Computed values

Within r2SCAN, IrAlCu<sub>2</sub> [P4mm, #99] is found to have a density of states within about 0.2 eV of the Fermi level of 0.283 states/eV per atom, a mean Fermi velocity of 6.509 10⁵ m/s, a Drude plasma energy (mean over directions) of 5.293 eV, a Drude plasma energy (in the basal plane) of 5.911 eV, a Drude plasma energy (along c) of 3.764 eV and a resistivity times mean free path, ρλ (mean over directions) of 13.10 10⁻¹⁶ Ω m². hexagonal diamond tin [P6<sub>3</sub>/mmc, #194] (-1.5% biaxial strain parallel to (0001), zero out-of-plane strain) was studied in LDA, where its density of states within about 0.2 eV of the Fermi level equals 0.068 states/eV per atom. Within WC, B<sub>3</sub>AlP<sub>3</sub>As [Amm2, #38] is found to have a density of states within about 0.2 eV of the Fermi level of 0.057 states/eV per atom. Within vdW-DF-cx, molybdenum is found to have a density of states within about 0.2 eV of the Fermi level of 0.634 states/eV per atom, a mean Fermi velocity of 7.894 10⁵ m/s, a Drude plasma energy (mean over directions) of 8.813 eV and a resistivity times mean free path, ρλ (mean over directions) of 5.878 10⁻¹⁶ Ω m². Experimentally, it has a plasma energy of 7.5 eV. Experimentally, Mo (Im-3m) has a product of resistivity and mean free path of 6.2 10⁻¹⁶ Ω m² (film, 295 K, by Fuchs' model, Fuchs-Sondheimer fit of resistivity against thickness). Within PBEsol, Ni<sub>2</sub>CuAl<sub>5</sub> [Pm, #6] is found to have a density of states within about 0.2 eV of the Fermi level of 0.362 states/eV per atom, a shear modulus (Hill average) of 52.82 GPa, a Young's modulus (Hill average) of 139.1 GPa, a Poisson's ratio (Hill average) of 0.317, a longitudinal speed of sound in a polycrystal of 6.303 km/s and a transverse speed of sound in a polycrystal of 3.265 km/s. Within optPBE-vdW, In2Al3N3P2 [R3m] (on the lattice of Ga2Al3N3P2) is found to have a density of states within about 0.2 eV of the Fermi level of 0.115 states/eV per atom. Ba<sub>3</sub>Mn<sub>2</sub>O<sub>5</sub> [Immm, #71] was studied in HSE06 (remark: not the ground state), where its density of states within about 0.2 eV of the Fermi level equals 0.108 states/eV per atom, its spin polarisation near the Fermi level equals 17.53 % and its largest spin moment on one atom equals 3.369 μB. Within optB88-vdW, In4AlAs3Sb2 [R3m] is found to have a density of states within about 0.2 eV of the Fermi level of 0.039 states/eV per atom. Within r2SCAN, cubic antiperovskite Mn3AgN (remark: not the ground state) is found to have a density of states within about 0.2 eV of the Fermi level of 0.245 states/eV per atom, a spin polarisation near the Fermi level of -21.09 % and a largest spin moment on one atom of 3.473 μB. In the lab, it shows an ordered moment of 3.1 μB (powder, for Mn, 4.2 K, neutron diffraction). Within PBEsol, Ta7W [Cmmm] is found to have a density of states within about 0.2 eV of the Fermi level of 1.158 states/eV per atom, a shear modulus (Hill average) of 72.92 GPa, a Young's modulus (Hill average) of 196.9 GPa, a Poisson's ratio (Hill average) of 0.350, a longitudinal speed of sound in a polycrystal of 4.268 km/s and a transverse speed of sound in a polycrystal of 2.051 km/s. Ta<sub>2</sub>W<sub>5</sub> [R-3m, #166] was studied in PBEsol, where its density of states within about 0.2 eV of the Fermi level equals 0.382 states/eV per atom, its shear modulus (Hill average) equals 127.1 GPa, its Young's modulus (Hill average) equals 332.7 GPa, its elastic constant C11 equals 458.0 GPa, its elastic constant C12 equals 203.2 GPa and its elastic constant C13 equals 215.5 GPa. Within LDA, ZrInSe [P4/nmm, #129] is found to have a density of states within about 0.2 eV of the Fermi level of 0.509 states/eV per atom. Within LDA, MoPt2Cu [P4/mmm] is found to have a density of states within about 0.2 eV of the Fermi level of 0.507 states/eV per atom and a mean Fermi velocity of 5.472 10⁵ m/s. SrAlSi [I4<sub>1</sub>md, #109] was studied in HSE06, where its density of states within about 0.2 eV of the Fermi level equals 0.333 states/eV per atom. Within HISS, CaNi3ZnAl [P2/m] (-1.5% uniaxial strain along [100]) is found to have a density of states within about 0.2 eV of the Fermi level of 0.358 states/eV per atom, an energy relative to the unstrained cell of 1.187 meV/atom and a uniaxial stress, positive in tension of -1.823 GPa. Within HSE06, Pd<sub>3</sub>TeS<sub>3</sub>Se<sub>2</sub> [Cm, #8] (remark: doubtful: the average over energy may be far from the value at the Fermi level itself, and can even change the other way) is found to have a density of states within about 0.2 eV of the Fermi level of 0.268 states/eV per atom.